Calculated properties

With r²SCAN, we obtain for a neutral F monovacancy (V_F) (4-fold site) in AgNi2GaF8 [Cmmm, orthorhombic] (simulation box of 24 atoms) a mean outward shift of the defect site's first shell of neighbours of -0.423 Å and a largest shift of a host atom of 1.226 Å. Calculations on MnPdP(100) surface [P4/nmm, tetragonal] (thickness t = 5.4 Å) with PET-OMat-S (machine-learned potential) yield a surface energy of 1.3 J/m2. Calculations on the (100) surface of In4S3Se3 [C2] (14.7 Å film) with HSE yield an electron affinity of 5.2 eV. Calculations on Fe6Co4PdNi [P4mm] with AM05 (remark: doubtful: it includes the strain energy of another functional's geometry) yield a formation energy of 0.0 eV/atom. With rVV10+U, we obtain for a Mo atom occupying a Ca lattice site (Mo_Ca) in CaAl2O4 [P21/m, monoclinic] (1-in-4 replacement) a net spin moment of the cell of 4 μB and a largest spin moment on one atom of 3.268 μB. With r²SCAN, we obtain for Al substituting for Si (3-fold site) in CeCoSi2 [Cmcm] (1 in 16) a lattice constant a of 4.057 Å, a lattice constant b of 16.42 Å, a lattice constant c of 4.023 Å, a mean distance from the doped site to its 3 nearest neighbours of 2.428 Å and a change in volume per atom of 0.884 %. Calculations on a Li atom occupying a Ga lattice site (Li_Ga) in ZrTiZnGa [I-4m2, tetragonal] (20% Li-doped) with GGA-PBEsol yield a density of states within about 0.4 eV of the Fermi level of 0.801 states/eV per atom. Calculations on Mg substituting for Sc in Sc3RhGa3Si2 [P31m] (1 in 9) with r²SCAN yield a lattice constant a of 6.562 Å, a lattice constant c of 4.046 Å, a mean distance from the doped site to its 15 nearest neighbours of 3.072 Å and a change in volume per atom of -0.081 %. With GGA-PBEsol, we obtain for La3RhZn3Sn2 [P-62m] a density of states within about 0.4 eV of the Fermi level of 0.432 states/eV per atom. Calculations on a two-dimensional (2D) nanosheet of MgWO4 [C2/c, monoclinic] (1 layer thick) with HSE06+D3 yield a theoretical smallest direct gap of 5.777 eV. Experiment gives MgWO4 (P2/c) an optical gap of 4.17 eV (at an unstated temperature, by ultraviolet–visible spectroscopy, on a sample made by solid-state reaction). Calculations on Pt7Ni5 [P2/m, monoclinic] with HSE yield a density of states within about 0.4 eV of the Fermi level of 0.425 states/eV per atom, a spin polarisation near the Fermi level of -18.98 % and a largest spin moment on one atom of 1.326 μB. Calculations on a two-dimensional (2D) nanosheet of ordered ReS1.5Se0.5 [P-1, triclinic] (N = 2 layers) with DFT-LDA yield an electron effective mass of 0.71 m_e. Calculations on a Ge atom occupying a Ga lattice site (Ge_Ga) (site 3 of 4) in ordered GaP0.5As0.5 [P1, triclinic] (+2% equibiaxial strain in (010) ∥ cubic {110}, replacing 1 in every 16) with DFT-LDA (remark: doubtful: it includes the strain energy of another functional's geometry) yield a substitution energy of 1.4 eV. Calculations on a neutral Cu monovacancy (V_Cu) (next to 1 Au, 1 Cu and 6 Sn) in AuCuSn2 [P-3m1, trigonal] (simulation box of 36 atoms) with GGA-PBEsol yield a density of states within about 0.4 eV of the Fermi level of 0.351 states/eV per atom. Calculations on Sr3Pd4Bi2Sb2 [P-3m1] with HSE yield a density of states within about 0.4 eV of the Fermi level of 0.272 states/eV per atom. With r²SCAN, we obtain for Al6P5Sb [C2, monoclinic] a lattice constant a of 12.49 Å, a lattice constant b of 5.588 Å and a lattice constant c of 7.909 Å.